Calculated properties

hexagonal Laves phase YOs2 ((0001) in-plane biaxial strain of -1.5%) was studied in r2SCAN meta-GGA (remark: doubtful), where its elastic strain energy equals 8.752 meV atom⁻¹.

In experiments on Sr3SnO (Pm-3m), the density is 4.78 g/cm³ (perovskite type) and a = 5.139 Å (cubic antiperovskite, single crystal, literature diffraction value). Within GGA-PBE, antiperovskite Sr3SnO [Pm-3m] is found to have a density ρ of 4.771 g/cm3, an average nearest-neighbor distance ⟨dNN⟩ of 2.800 Å, a unit-cell parameter a of 5.172 Å and an average distance from the Sr site to its 2 nearest neighbors of 2.586 Å.

Hf5Al2C3 [R-3m] ((0001) in-plane biaxial strain of -2.4%) was studied in SevenNet-0 (machine-learned potential), where its elastic strain energy equals 12.61 meV atom⁻¹ and its average in-plane stress (tensile positive) equals -5.392 GPa.

Within non-SCC DFTB (tight binding), carborundum [P3m1] is found to have an E − EWZ of -9.66 meV atom⁻¹.

Within LAK, Sr2TiSnO6 [P4/mmm] (keeping the Ba2TiSnO6 lattice) (remark: doubtful) is found to have a mh* (harmonic average over directions) of 1.165 mₑ.

Within GGA-PBE, RuNi2Si6 [Immm] is found to have a mean density of states in a window of roughly ±0.2 eV centred on EF of 0.238 states/eV per atom.

Within MACE-MPA-0 (machine-learned potential), ScIn3O6 [R3] (ε_biax = +1.6% in the (0001) plane, all other strains zero) is found to have an elastic strain energy of 7.985 meV atom⁻¹ and an average in-plane stress (tensile positive) of 5.977 GPa.

ordered W0.5Mo0.5Ge0.5Si1.5 [Amm2] was studied in PET-OMat-S (machine-learned potential), where its atomic volume equals 14.0 A^3/atom.

ordered K0.75Rb0.25F [Cmmm] was studied in PET-MAD-S 1.6 (machine-learned potential), where its atomic volume equals 19.7 A^3/atom.

Within PBE+D3, ordered Sn0.2Si0.8C [P3m1] (remark: doubtful: it includes the strain energy of another functional's geometry) is found to have a formation energy per atom of 0.04 eV atom⁻¹.

Zn2InAl3O8 [R-3m] was studied in MACE-MPA-0 (machine-learned potential), where its B0 equals 171 GPa.

Within GGA-PBEsol, ordered Mg0.5Zn0.5In2O4 [F-43m] is found to have an atomic volume of 12.8 A^3/atom.

Within GGA-PBE, Ni3Sn2Sb2 [C2/m] is found to have an atomic volume of 18.7 A^3/atom.

SnSrTi2O6 [P4/mmm] was studied in revTPSS (remark: doubtful: it includes the strain energy of another functional's geometry), where its formation energy per atom equals -2.71 eV atom⁻¹.

ordered Sn0.2Ge0.8S0.2Te0.8 [R3m] was studied in r2SCAN+rVV10, where its calculated bandgap energy equals 0.67 eV.

Within r2SCAN meta-GGA, NaCuH2O2 [C2] (remark: doubtful: it includes the strain energy of another functional's geometry) is found to have a formation energy per atom of -1.02 eV atom⁻¹.

CuPt-type In0.5Ga0.5P (ε_biax = +2% in the (0001) plane, all other strains zero) was studied in PET-OMAD-S (machine-learned potential), where its elastic strain energy equals 9.174 meV atom⁻¹ and its average in-plane stress (tensile positive) equals 3.087 GPa.

InCoF4 [P-43m] (keeping the InTiF4 lattice) was studied in DFT-LDA, where its calculated bandgap energy equals 0.00 eV.

Within B3LYP, ZrCoBi [F-43m] (-0.75% strain applied along the [110] axis) is found to have a calculated bandgap energy of 1.87 eV.

YPaO4 [I41/amd] ((001) in-plane biaxial strain of +1.5%) was studied in GGA-PBEsol, where its lowest Γ-point phonon frequency excluding acoustic modes (imaginary reported as negative) equals 132.0 cm⁻¹, its one-third of the trace of the high-frequency dielectric tensor equals 5.494, its n∞ (orientational average) equals 2.344 and its birefringence (ne − no) equals 0.030.

Within PET-OMAD-S+D3(BJ) (machine-learned potential), ordered Ba0.5Sr0.5TiO3 [Amm2] (-1.5% strain applied along the [001] axis) (remark: doubtful) is found to have an elastic strain energy of 2.023 meV atom⁻¹ and a uniaxial stress σ (positive in tension) of -3.954 GPa.

HfZrSi2O8 [I-4m2] (+2% uniaxial strain along [001]) was studied in GGA-PBE, where its unit-cell parameter a equals 6.619 Å, its cell length c equals 6.137 Å, its density ρ equals 5.606 g/cm3, its average nearest-neighbor distance ⟨dNN⟩ equals 1.726 Å, its shortest Hf–neighbor distance in the first coordination shell equals 2.129 Å and its longest Hf–neighbour distance in the first coordination sphere equals 2.310 Å.

hafnium(IV) carbide [P63/mmc] was studied in PET-OMat-S (machine-learned potential), where its atomic volume equals 14.9 A^3/atom.

Within HSE06@PBE, ordered Mg0.5Cd0.5GeP2 [I-4] (ε_biax = +2.4% in the (001) plane, all other strains zero) is found to have a calculated lowest direct bandgap of 1.769 eV.

Within PBEsol+U, dilithium iron tetrachloride [Cmmm] is found to have a largest local magnetic moment (spin contribution) of 3.744 Bohr magnetons.

NbMnFe4 [P-6m2] ((0001) in-plane biaxial strain of +1%) was studied in GGA-PBE, where its magnetic moment equals 1.70 Bohr magnetons per atom.

In the lab, PbTiO3 (P4mm) shows a = 3.902, c = 4.143 Å (tetragonal perovskite) and a density of 8.014 g/cm³ (perovskite, from unit-cell volume). tetragonal perovskite lead(II) titanate was studied in GGA-PBE, where its unit-cell parameter a equals 3.837 Å, its cell length c equals 4.766 Å, its density ρ equals 7.171 g/cm3, its average nearest-neighbor distance ⟨dNN⟩ equals 1.990 Å, its shortest O–neighbor distance in the first coordination shell equals 1.743 Å and its longest O–neighbour distance in the first coordination sphere equals 1.989 Å.

gadolinium oxyselenide [I4/mmm] was studied in r2SCAN meta-GGA, where its magnetic moment equals 2.80 Bohr magnetons per atom.

WReS2Se2 [P3m1] was studied in PBE+D3(BJ), where its atomic volume equals 18.3 A^3/atom.

A15 Nb3Ir was studied in GGA-PBE, where its formation energy per atom equals -0.43 eV atom⁻¹.

Within r2SCAN meta-GGA, SnMgSi2O6 [C2/c] is found to have a density ρ of 3.712 g/cm3, an average nearest-neighbor distance ⟨dNN⟩ of 1.704 Å, a unit-cell parameter a of 10.70 Å, a unit-cell parameter b of 9.620 Å, a cell length c of 5.437 Å and a conventional-cell β of 109.4 degrees.

Within GGA-PBEsol, ordered Hf0.5Ti0.5MoO4 [P2/m] (+0.5% strain applied along the [001] axis) is found to have an atomic volume of 11.4 A^3/atom.